Calculated properties

In2HfO5 (Cmcm) by GGA-PBEsol => polycrystalline shear wave velocity 2.683 km/s, Debye temperature from elastic constants 370.5 K
CsCu$_3$O$_2$ (P$\bar{3}$m1) by r²SCAN => unit-cell edge length a 5.102 Å, c-axis length 5.600 Å, density 4.676 g/cc, average nearest-neighbor distance ⟨d$_{NN}$⟩ 2.102 Å [experiment: a = 5.25, c = 5.442 Å (diffraction)]
Lu$_3$ScB$_8$ (P6/mmm), biaxially strained by -1% in the (11$\bar{2}$0) plane by OFR2 => average volume per atom 11 Å³ per atom
In$_3$AlAs$_3$Sb (Pmm2), under 0.5 GPa by CHGNet 0.3.0 (machine-learned potential) => wavenumber of the lowest-lying optical phonon at the Brillouin zone centre (negative if imaginary) 22.43 1/cm
Mg2Zn3O5 (I4/mmm), +3% biaxial strain in the (001) plane by AM05 => calculated min. direct gap 2.490 eV [experiment: Zn0.6Mg0.4O (alloy, wurtzite, P63mc): optical gap 4.35 eV (film, 298 K, approximate, excitonic absorption edge, barrier layers, optical transmittance)]
YScCu$_2$O$_2$Te$_2$ (P4mm) by r²SCAN => E$_{form}$ -1.9 eV/atom
KTe (Pbam), -2.4% biaxial strain in the (001) plane, other dimensions held by DFT-LDA => calculated min. direct gap 0.987 eV
CsRbLi$_2$SnSe$_4$ (P2) by PET-OMAD-S+D3(BJ) (machine-learned potential) => wavenumber of the lowest-lying optical phonon at the Brillouin zone centre (negative if imaginary) 45.37 1/cm
InGa$_3$Sb$_4$ (R3m) by GGA-PBEsol => calculated electronic band gap 0.0 eV [experiment: Ga0.75In0.25Sb (alloy, F-43m): band gap 0.5 eV (polycrystal, 300 K, electrical and optical)]
Ge$_9$C$_5$ (R3m) by DFT-LDA (remark: doubtful: it includes the strain energy of another functional's geometry) => E$_{form}$ 0.5 eV/atom
GaAlS$_3$ (R3c) by PET-OMAD-S (machine-learned potential) => average volume per atom 18 Å³ per atom
PdNiAgIn$_2$ (P3m1), under 4 GPa by r²SCAN => average volume per atom 17 Å³ per atom
La$_2$In$_2$TeSe$_3$ (Pm) by BLYP (remark: doubtful: it includes the strain energy of another functional's geometry) => E$_{form}$ -1.3 eV/atom
InB$_4$N$_5$ (Imm2) by r²SCAN => unit-cell edge length a 2.707 Å, b lattice parameter 14.04 Å, c-axis length 3.875 Å, density 5.141 g/cc, average nearest-neighbor distance ⟨d$_{NN}$⟩ 1.625 Å, shortest In–neighbor distance in the first coordination shell 2.053 Å
IrGe (Pnma) by HSE => calculated electronic band gap 0.0 eV [experiment: band gap 0 eV (a metal, no gap)]
zinc-blende CdTe (F$\bar{4}$3m), uniaxial strain ε = +3% along [110] by DFT-LDA => average volume per atom 34 Å³ per atom [experiment: unstrained CdTe (F-43m): volume 34.01 Å³/atom (diffraction)]
Sc$_2$Pd$_2$CuAu (Amm2), fixed Sc$_2$Pd$_2$AgAu cell by r²SCAN => DOS near E$_F$ (about ±0.2 eV) 0.571 states/eV per atom
Li2SnGeSe2S2 (Cm) by GGA-PBEsol => ε$_∞$ (isotropic average) 9.025, mean long-wavelength refractive index 3.004
BaLaPt$_4$ (F$\bar{4}$3m) by MS-B86bl => E$_{form}$ -0.9 eV/atom
BaTi2O5 (Pmmn) by AM05+U (remark: doubtful) => average electron effective mass 1.48 m_0
In2Ga2AsBi3 (Pmm2) by GGA-PBEsol => Debye temperature from elastic constants 168.2 K
NbRhGe (F$\bar{4}$3m) by MS2 => average volume per atom 17 Å³ per atom
Sc$_4$C$_2$SSe (P$\bar{6}$m2) by GGA-PBEsol => elastic stiffness constant C$_{33}$ 264.2 GPa, elastic stiffness constant C$_{44}$ 96.52 GPa, Poisson's ratio (Voigt–Reuss–Hill average) 0.212, v$_L$ (polycrystal) 7.705 km/s, polycrystalline shear wave velocity 4.655 km/s, Debye temperature from elastic constants 616.5 K
ScInN$_2$ (P3m1), under 8 GPa by r²SCAN => average volume per atom 14 Å³ per atom
K$_5$CuSb$_2$ (R$\bar{3}$m) by r²SCAN => average volume per atom 36 Å³ per atom
Sn$_3$GeSe$_4$ (Cm), under 1.5 GPa by HSE => calculated electronic band gap 0.7 eV
AlB2-type ScB2 (P6/mmm) by GGA-PBEsol => ρλ figure of merit for c-axis transport 10.86 10⁻¹⁶ Ω m²
Sn$_6$STe$_5$ (P$\bar{3}$m1) by r²SCAN (remark: without LO-TO splitting) => ω$_{max}$(Γ) 181 1/cm
Ta$_3$Mo$_5$ (Fmmm) by GGA-PBEsol => DOS near E$_F$ (about ±0.2 eV) 0.497 states/eV per atom, Voigt–Reuss–Hill shear modulus 99.41 GPa, E$_{Hill}$ 263.9 GPa, Poisson's ratio (Voigt–Reuss–Hill average) 0.327, v$_L$ (polycrystal) 5.415 km/s, polycrystalline shear wave velocity 2.743 km/s
Al$_2$PAs (P3m1), uniaxial strain ε = +1.5% along [0001] by GGA-PBEsol => energy relative to the unstrained structure 2.136 meV/atom, uniaxial stress σ (positive in tension) 2.127 GPa
Hf3S2Se3Te (P3m1) by HSE06+D3(BJ) => calculated electronic band gap 0.0 eV
Zn$_3$InAlSeS$_5$ (R3) by r²SCAN => calculated electronic band gap 2.2 eV